DFT results

Ca2MnAlAsO3 (P4/nmm) | DFT-r2SCAN | volume per atom 13.7 Å³/atom
PbMnF6 (R-3m) | r2SCAN+U | volume per atom 23.8 Å³/atom
Rh$_2$CoFe$_2$Mn (P$\bar{3}$m1, #164) | DFT-r2SCAN | crystal density 9.13 g/cc | decomposition energy (negative if stable) 28 meV per atom | energy of cohesion 4.98 eV per atom | total density of states (TDOS) at E$_F$ 0.12 per eV per atom
BiLiCs$_2$ (Cmcm, #63) | HSEsol | volume per atom 43.9 Å³/atom
MnFeO3(OH) (Pc) | r2SCAN+rVV10 | bulk modulus 198 GPa
AgBSe$_2$ (I$\bar{4}$2d, #122) | DFT-r2SCAN | electronic contribution to the dielectric constant from r2SCAN 8.08
MnLu$_2$O$_4$ (Fd$\bar{3}$m, #227) | r2SCAN+U | magnetization M 0.00 μB per atom
Sr$_2$SbF$_7$ (C2/c, #15) | DFT-PBE | magnetization M 0.00 μB per atom
SrSiO2Se (Cm) | DFT-HSE06 | theoretical lowest direct bandgap 4.40 eV
LiCo3Rh4 (Im-3m) | DFT-r2SCAN | crystal density 9.68 g/cc | decomposition energy (negative if stable) 7 meV per atom | energy of cohesion 4.76 eV per atom | total density of states (TDOS) at E$_F$ 0.58 per eV per atom
Zr$_5$Te$_4$ (I4/m, #87) | DFT-PBE | crystal density 7.02 g/cc | decomposition energy (negative if stable) -41 meV per atom | energy of cohesion 5.38 eV per atom | total density of states (TDOS) at E$_F$ 0.67 per eV per atom
RbInSn2Se6 (P1) | DFT-HSE06 | theoretical band gap 2.21 eV
Bi$_3$Tl$_5$Li$_{10}$Sb$_2$ (R$\bar{3}$m, #166) | DFT-PBE | ΔH$_f$ -0.40 eV per atom
AlN (Fm$\bar{3}$m, #225) | r2SCAN+rVV10 | volume per atom 8.2 Å³/atom; vs observed: AlN (P63mc): volume = 10.43 Å³/atom (diffraction)
vacancy-ordered double perovskite Cs$_2$TeBr$_6$ (Fm$\bar{3}$m, #225) | DFT-r2SCAN | volume per atom 37.7 Å³/atom; vs observed: volume = 35.85 Å³/atom (diffraction)
RaNa$_2$Sb$_2$ (I4/mmm, #139) | r2SCAN+rVV10 | Debye-averaged speed of sound 2.18 km/s | longitudinal sound velocity along the fastest direction 3.51 km/s | minimum acoustic velocity v$_{min}$ over all propagation directions 1.74 km/s | Z$_{ac}$ (polycrystalline) 16.9 MRayl | amorphous limit of the lattice thermal conductivity at 300 K from the Cahill model 0.38 W/mK
K$_2$S$_2$O$_7$ (P1, #1) | DFT-PBE | magnetization M 0.00 μB per atom
Si$_2$B$_2$O$_7$ (C2, #5) | DFT-PBE | volume per atom 12.1 Å³/atom
CeNi3In2 (P6/mmm) | DFT-PBE | theoretical band gap 0.00 eV
SnBiAgSe$_3$ (R3m, #160) | HSEsol | theoretical lowest direct bandgap 0.75 eV | crystal density 6.98 g/cc | decomposition energy (negative if stable) 30 meV per atom
SnIrLi$_2$ (F$\bar{4}$3m, #216) | DFT-r2SCAN | magnetization M 0.00 μB per atom
SnTlSbSe$_3$ (P3m1, #156) | r2SCAN+rVV10 | volume per atom 27.9 Å³/atom
RhMnLaGe$_2$ (I$\bar{4}$m2, #119) | DFT-r2SCAN | maximum local moment m$_{max}$ 3.63 μ_B | magnetization 0.00 T | magnitude of the spin polarisation P at the Fermi energy 0.0 % | lowest energy among non-FM spin configurations, referenced to FM -74 meV per magnetic atom
Ni9Zn7B4 (Cm) | DFT-r2SCAN | crystal density 8.12 g/cc | decomposition energy (negative if stable) 44 meV per atom | energy of cohesion 4.07 eV per atom | total density of states (TDOS) at E$_F$ 0.38 per eV per atom